Compound	Symmetry	System	experiment	Functional	Remark	Volume per atom [A^3/atom]
fluorite-type SiO2	Fm-3m	-	SiO2 (P3221): volume 12.56 Å³/atom (diffraction)	non-SCC DFTB (tight binding)	-	7.5
Hf2Nb	P-3m1, #164	P = 1 GPa	-	MACE-MPA-0 (machine-learned potential)	-	21.0
Hf2MoRu3Si3	Amm2, #38	-	-	PET-OMAD-S (machine-learned potential)	-	14.8
GeSi3	R3m, #160	P = 1 GPa	-	Tersoff (force field)	-	20.4
WMoO6	P4mm, #99	-	-	PBEsol	-	13.9
purple plague (AuAl2)	Fm-3m, #225	-	volume 18.00 Å³/atom (diffraction)	PBE	-	18.5
RuNiGe4	R-3m	-	-	PBEsol	-	15.9
MnPtGa	F-43m, #216	-	MnPtGa (P63/mmc): volume 15.08 Å³/atom (diffraction)	r²SCAN	not the ground state	17.8
TiSi	P4/nmm, #129	-	-	PBEsol	-	14.8
Mg2InGa3O8	R-3m, #166	-1.6% (0001) biaxial strain	-	MACE-MPA-0 (machine-learned potential)	-	11.1
Au4InGe	P-6m2, #187	-	-	PBE	-	19.3
Mg3ZnO4	Cmmm, #65	-	-	LDA	-	9.3
AlB7N8	Fmm2, #42	P = 0.5 GPa	-	PBE+D3(BJ)	-	9.3
LuY2Ni3Sb3	P3m1, #156	+2% uniaxial strain parallel to [11-20]	-	PET-MAD-S 1.6+D3(BJ) (machine-learned potential)	-	20.6
Ga2Al3N5	I-4m2, #119	P = 6 GPa	-	TPSS	-	10.6
anatase-type SnO2	I41/amd, #141	-	SnO2 (P42/mnm): volume 11.92 Å³/atom (diffraction)	MACE-MPA-0 (machine-learned potential)	-	14.1
rock salt PbTe	-	P = 1.5 GPa	PbTe (Fm-3m) at ambient pressure: volume 33.90 Å³/atom (diffraction)	SevenNet-l3i5 (machine-learned potential)	-	34.2
P3Sb	Pm, #6	-	-	PBEsol	-	20.0
In4Ga2PAs5	P3m1	at 3 GPa	-	PBEsol	-	24.8
Cd2BiBr	P-6m2, #187	-	-	LDA	-	27.0
HfVAlC	P-3m1, #164	P-3m1 ordering, 0% unlike pairs	-	PBE	-	14.5
Zr3Mn3Sn2	P-6m2, #187	-	-	AM05	-	18.4
BC8 C	-	+2.4% (110) biaxial strain	unstrained C (Fd-3m): volume 5.67 Å³/atom (323 K, diffraction)	SCC-DFTB (tight binding)	-	5.8
GaAlNSb	Pmm2	-	-	PET-OMat-S (machine-learned potential)	-	19.0
VW3CN3	Cm, #8	-	-	PET-OMAD-S (machine-learned potential)	-	10.9
WMo3	P2/m	-2.4% uniaxial strain along [001]	-	r²SCAN	-	15.6
HfWO5	Pmn21, #31	-	-	PET-MAD-S 1.6 (machine-learned potential)	-	14.2
Hf2GeSiO8	I-4	+1% biaxial strain in the (100) plane	-	MACE-MPA-0 (machine-learned potential)	-	10.4
IrPt3Al4	Pm, #6	-	-	PBEsol	-	15.0
BaSrZr2O6	Pmm2	-	-	PBEsol	-	14.4
AlGaAs2	Cm	-	-	SevenNet-l3i5 (machine-learned potential)	-	23.7
Mn3Sn	P63/mmc, #194	-	volume 15.77 Å³/atom (diffraction)	PET-OMat-S (machine-learned potential)	-	14.0